Simulation summary

When unstrained NTi2 (P42/mnm) is measured, the volume is 12.37 Å³/atom (diffraction). HSE predicts that epsilon-NTi₂ (-2% biaxial strain in the (110) plane) has a volume of 11.7 Å³ per atom.
GGA-PBEsol predicts that PrScSi [I4/mmm, no. 139] has a volume of 23.0 Å³ per atom.
HSE gives RbPBr6 [C2/m] (+1.5% biaxial strain in the (001) plane) a volume of 38.4 Å³ per atom.
MS0 gives Al₅AsPSb₃ [Imm2, no. 44] (at 2 GPa) a volume of 25.6 Å³ per atom.